Simulation summary

[HSE06] tetragonal Ag3AuI4 (space group P-42m, No. 111): calculated minimum direct energy gap = 1.95 eV
[r2SCAN] tetragonal SmSF (space group P4/nmm, No. 129): V/N = 17 Å3/atom [expt.: volume 17.18 Å³/atom (diffraction)]
[r²SCAN, of the electrons alone] rhombohedral Cs2RbBiCl6 (space group R-3, No. 148): optical birefringence = 0.004, refractive index n = 1.659
[r²SCAN+rVV10] cubic Rb2ScInF6 (space group Fm-3m, No. 225): E_f = -3.3 eV atom⁻¹
[r2SCAN] monoclinic B2TeO6 (space group P21/c, No. 14): theoretical density = 4.15 g/cc, signed distance to the hull of all other phases (positive above) = 15 meV per atom, atomization energy per atom = 5.33 eV atom⁻¹
[r2SCAN] cubic LuYRh2 (space group Fm-3m, No. 225): E_f = -0.9 eV atom⁻¹
[r2SCAN] orthorhombic BaSm2NiO5 (space group Immm, No. 71): theoretical density = 7.42 g/cc, signed distance to the hull of all other phases (positive above) = -7 meV per atom
[r2SCAN] Ir2BeAl (space group Fm-3m): V/N = 12 Å3/atom
[r²SCAN+rVV10] CsAu (space group Pnma): V/N = 38 Å3/atom [expt.: CsAu (Pm-3m): volume 38.71 Å³/atom (diffraction)]
[r2SCAN] orthorhombic Ti2RhB2 (space group Pbam, No. 55): E_f = -1.0 eV atom⁻¹
[DD-RSH-CAM with spin-orbit coupling] rhombohedral CsBiS2 (space group R-3m, No. 166): calculated band gap = 1.7 eV [expt.: CsBiS2 (β, CsSbS2 type, P21/c): band gap 1.43 eV]
[r²SCAN with independent particles and HSE06's gap, where absorption reaches 1 per μm] triclinic TiNbSbO6 (space group P-1, No. 2): optical absorption edge taken at α = 1 μm⁻¹ = 3.47 eV